Formula, Symmetry, System, Functional, Remark, Result, experiment
CrF3, R-3c, -, r2SCAN0, -, theoretical bandgap 7.01 eV, -
sillenite-type Bi12GeO20, -, -, LAK, -, effective isotropic shear modulus μ 30.8 GPa; tensile modulus (isotropic) 78.6 GPa; Poisson's ratio of a randomly oriented polycrystal 0.274; elastic constant C11 118 GPa; elastic constant C12 28.3 GPa; elastic constant C13 28.3 GPa, "shear modulus = 34.95 GPa (cubic, single crystal, 295 K, Hill average of single-crystal constants, adiabatic, resonance), Young's modulus = 82 GPa, Poisson's ratio = 0.28, C11 = 128 GPa (point group 23, single crystal), C12 = 30.5 GPa (point group 23, single crystal)"
rutile FeF2, P42/mnm, -, revPBE, -, formation energy per atom -1.85 eV atom⁻¹, formation enthalpy = -711.3 kJ/mol (298 K)
Nb2K3AsSe11, Cc, -, r2SCANh, -, cell volume per atom 28.9 Å^3/atom, volume = 27.76 Å³/atom (diffraction)
SnGa4Se7, Pc, -, r2SCAN+D4, -, formation energy per atom -0.67 eV atom⁻¹, -
clausthalite (PbSe), -, -, "PET-OMATPES (a learned potential that was trained on r2SCAN), at its own relaxed structure and not DFT's", -, cell volume per atom 29.5 Å^3/atom, volume = 28.71 Å³/atom (diffraction)
TiBr2, P-3m1, -, optB86b-vdW, -, cell length a 3.603 angstrom; lattice parameter c 6.494 angstrom, "a = 3.629, c = 6.492 Å (CdI2 type)"
t-Te, -, lattice parameters and atomic positions from r2SCAN+rVV10, B3LYP, -, theoretical lowest direct bandgap 1.02 eV, band gap = 0.33 eV (298 K)
BaHo2ZnO5, Pnma, -, r2SCANh, -, cell length a 12.248 angstrom; b-axis length 5.670 angstrom; lattice parameter c 7.014 angstrom, "a = 12.342, b = 5.712, c = 7.071 Å (diffraction, on the paper's own axes)"
KBO2, R-3c, -, "PET-OMat (a learned potential that was trained on PBE), at its own relaxed structure and not DFT's", -, cell volume per atom 15.0 Å^3/atom, volume = 14.37 Å³/atom (diffraction)
EuIG (Fe5Eu3O12), -, -, r2SCAN, -, atomisation energy per atom 5.50 eV atom⁻¹, -
antifluorite Mg2Si, -, -, PBE+D3, -, high-frequency dielectric constant 14.9, electronic permittivity = 13.3
CrP4, C2/c, -, B3LYP, -, spin magnetic moment μ_S on the chromium atom 1.82 μ_B, -
WOF4, P-1, -, HSE06, it relaxed far from the starting structure, cell length a 5.777 angstrom; b-axis length 9.378 angstrom; lattice parameter c 9.413 angstrom; α 110.51 degrees; unit-cell angle β 91.88 degrees; unit-cell parameter γ 91.93 degrees, -
spinel Ti2LiO4, Fd-3m, -, LAK, "the same as without the splitting, since it is a metal in LAK", highest Γ-point phonon frequency including LO-TO splitting 642 cm-1, -
Heusler SnCuRh2, -, -, vdW-DF2, -, cell length a 6.405 angstrom, a = 6.146 Å (Heusler)